* Hg<sub>3</sub>S<sub>3</sub>O<sub>4</sub> (Cm): HSE06 computed minimum direct energy gap 3.74 eV
* NaN<sub>3</sub> (I4/mcm): PBEsol formation energy per atom -0.13 eV/atom; vs observed: NaN3 (R-3m): formation enthalpy 5.19 kcal/mol (298 K)
* Cu<sub>2</sub>Tl<sub>3</sub>Se<sub>3</sub> (P3m1): r2SCAN computed VBM–CBM gap 0.00 eV
* W<sub>3</sub>MgNa<sub>4</sub>O<sub>12</sub> (Cc): HSE06 computed minimum direct energy gap 6.16 eV
* Nb<sub>3</sub>Ti (Cmcm): anisotropic Eliashberg theory in PBEsol critical temperature within the anisotropic Migdal–Eliashberg formalism 14.6 K; vs observed: Nb0.75Ti0.25 (alloy, bcc, Im-3m): superconducting temperature 10 K
* CuPt<sub>7</sub>Zr<sub>4</sub>Sc<sub>4</sub> (P4/mmm), wavelength: 633, thickness: 10: PBEsol minimum plasma energy over polarizations 3.33 eV, ratio of the second-largest to the largest principal plasma energy 1, reflectance (633 nm) 62 %, −ε′/ε″ (633 nm) 0.75, L* colour parameter 77, red–green coordinate a* 0.00
* CaPoO3 (R3c): HSE06 computed minimum direct energy gap 2.81 eV, crystal density 6.30 g cm⁻³, decomposition energy ΔE<sub>d</sub> (compound minus competing phases) 48 meV atom⁻¹
* ZnLa<sub>2</sub>O<sub>4</sub> (I4/mmm): r2SCAN+rVV10 computed minimum direct energy gap 1.90 eV
* HfTe (P-6m2): r2SCAN mean atomic volume 23.4 A^3/atom
* ThSeS (Pnma), gap: HSE06, wavelength: 589, thickness: 500: r2SCAN with independent particles and HSE06's gap, at long wavelengths n(0) (IPA) 2.97, static birefringence Δn (IPA) 0.046
* BeLiP (P-6m2): HSE06 formation energy per atom -0.56 eV/atom
* AlNi<sub>2</sub>V<sub>2</sub> (I4/mmm): PBE smallest principal value of the plasma frequency tensor 2.89 eV, maximum directional plasma frequency ω<sub>p</sub>,max 3.76 eV, rms Fermi velocity 2.16 10⁵ m/s, ρ × λ 10.7 10⁻¹⁶ Ω m², product of bulk resistivity and mean free path along the most favourable axis 8.8 10⁻¹⁶ Ω m², (ρλ)_max (worst axis) 19.0 10⁻¹⁶ Ω m²
* K<sub>7</sub>Cs<sub>2</sub>O<sub>3</sub>I<sub>3</sub> (P4/mmm): r2SCAN+rVV10 mean atomic volume 31.5 A^3/atom
* Tl2InTaS4 (I-42m): HSE06 computed minimum direct energy gap 2.63 eV
* NaBP2O7 (Cmce): r2SCAN+rVV10 crystal density 2.23 g cm⁻³, E<sub>coh</sub> 5.57 eV/atom
* ScAs (P63/mmc): PBEsol electron-phonon resistivity at 300 K 20.2 micro-ohm cm; vs observed: ScAs (Fm-3m): resistivity 219 μΩ cm (powder, 300 K, four-lead)
* AgO (Fm-3m), wavelength: 633, thickness: 10: r2SCAN minimum plasma energy over polarizations 6.78 eV, transparency bandwidth above the lowest plasmon energy 0.01 eV, reflectance (633 nm) 94 %, −ε′/ε″ (633 nm) 9.22, L* colour parameter 96, red–green coordinate a* -7
* ThNi2Be2C (I4/mmm): r2SCAN crystal density 8.19 g cm⁻³, E<sub>coh</sub> 5.35 eV/atom, N(E<sub>F</sub>) 0.273 per eV per atom
* Mn<sub>2</sub>SeS (P-6m2): r2SCAN, averaged at 300 K direction-averaged hole mass 0.42 m_0
* BaTeO3 (Ama2): r2SCAN computed VBM–CBM gap 2.91 eV; vs observed: BaTeO3 (P21/m): band gap 3.7 eV (powder, diffuse reflectance)
* Au<sub>4</sub>Zr (I4/m): r2SCAN crystal density 16.20 g cm⁻³, decomposition energy ΔE<sub>d</sub> (compound minus competing phases) 14 meV atom⁻¹, E<sub>coh</sub> 4.30 eV/atom, N(E<sub>F</sub>) 0.30 per eV per atom
* SnP<sub>2</sub>S<sub>6</sub> (Fdd2): r2SCAN+rVV10 (remark: without LO-TO splitting) maximum zone-center phonon frequency (no LO-TO splitting) 607 1/cm
* YTl<sub>3</sub>F<sub>6</sub> (Fm-3m): HSE06 (remark: without LO-TO splitting) maximum zone-center phonon frequency (no LO-TO splitting) 492 1/cm
* Na3Sn2Cl7 (P1): r2SCAN, of the electrons alone, at long wavelengths birefringence δ 0.161, refractive index (RI) 1.776
* Pt5CdAs (P4/mmm): r2SCAN+rVV10 spectrally averaged (700–1350 nm) volume-normalised absorption of a small nanosphere in water 3.3 μm² per μm³, spectrally averaged (400–700 nm) volume-normalised absorption of a small nanosphere in water 13.0 μm² per μm³
* NaSnI3 (Imm2): r2SCAN+rVV10 crystal density 4.54 g cm⁻³, E<sub>coh</sub> 2.67 eV/atom
* Pb<sub>5</sub>TaHfTe (P4/nmm): r2SCAN+rVV10, from the Fermi surface directionally averaged Drude plasma energy 4.81 eV
* MnHgS<sub>2</sub> (P-4m2): HSE06 computed VBM–CBM gap 2.00 eV
* Tl<sub>2</sub>I<sub>3</sub>Br (I4mm): G0W0 with spin-orbit coupling computed VBM–CBM gap 2.63 eV
* In<sub>2</sub>Sr (Imma): r2SCAN crystal density 5.87 g cm⁻³, decomposition energy ΔE<sub>d</sub> (compound minus competing phases) 24 meV atom⁻¹, E<sub>coh</sub> 2.79 eV/atom, N(E<sub>F</sub>) 0.28 per eV per atom
* Y2MgSn (Fm-3m): PBEsol formation energy per atom -0.47 eV/atom
* AgI (P6<sub>3</sub>/mmc): r2SCAN+D4 mean atomic volume 33.0 A^3/atom; vs observed: AgI (P6mm): volume 34.45 Å³/atom (diffraction)